PET-OMat-S (machine-learned potential) predicts that Cd₂RhMn (Fm3̄m, no. 225) (at 3 GPa) has a volume of 16.8 Å3/atom.

MACE-MPA-0 (machine-learned potential) predicts that W3Ni2Al4 (C222) has a formation energy from the elements of 0.02 eV/atom.

MACE-MPA-0 (machine-learned potential) predicts that Ti₅ZrC₂N₂ (C2, no. 5) (remark: without LO-TO splitting) has an ω_max(Γ) of 592 cm⁻¹.

WC predicts that CuNaAs (P6₃/mmc, no. 194) has a density of electronic states g(E) within roughly 0.2 eV on either side of the Fermi level of 0.643 states/eV per atom.

PET-MAD-S 1.6 (machine-learned potential) predicts that LiNaClBr (R3m, no. 160) has a formation energy from the elements of -1.97 eV/atom.

MACE-MPA-0 (machine-learned potential) gives LiAuS2 (Pnnm) a volume of 20.3 Å3/atom.

PW91 predicts that RhIrO4 (Cmmm) (-2% biaxial strain in the (100) plane) has a density of electronic states g(E) within roughly 0.2 eV on either side of the Fermi level of 0.530 states/eV per atom, an E_strained − E_unstrained of 17.58 meV atom⁻¹ and a ⟨σ_∥⟩ (tension positive) of -13.71 GPa.

PBE gives potassium hexachlorostannate(IV) (K₂SnCl₆) (P4/mnc, no. 128) (on the lattice of K2SnBr6) an average nearest-neighbour interatomic distance of 2.689 angstrom and a mean radius of the first coordination shell around the chlorine site of 2.484 angstrom.

PBE predicts that Cu₂SSe (P6̄m2, no. 187) has a volume of 16.1 Å3/atom.

PET-OMat-S (machine-learned potential) gives spinel MnCr2S4 (Fd-3m) (remark: not the ground state) a volume of 18.5 Å3/atom. Experiment gives it a volume of 18.45 Å³/atom (diffraction).

r2SCAN gives 19H-silicon carbide (P3m1, no. 156) (+2% biaxial strain in the (10-10) plane) a volume of 10.7 Å3/atom. Measurements on unstrained SiC (P3m1) find a volume of 10.34 Å³/atom (diffraction).

SCAN gives NaCl-type tin(II) selenide (remark: doubtful: it includes the strain energy of another functional's geometry) an energy relative to the Pnma phase of 33.36 meV atom⁻¹.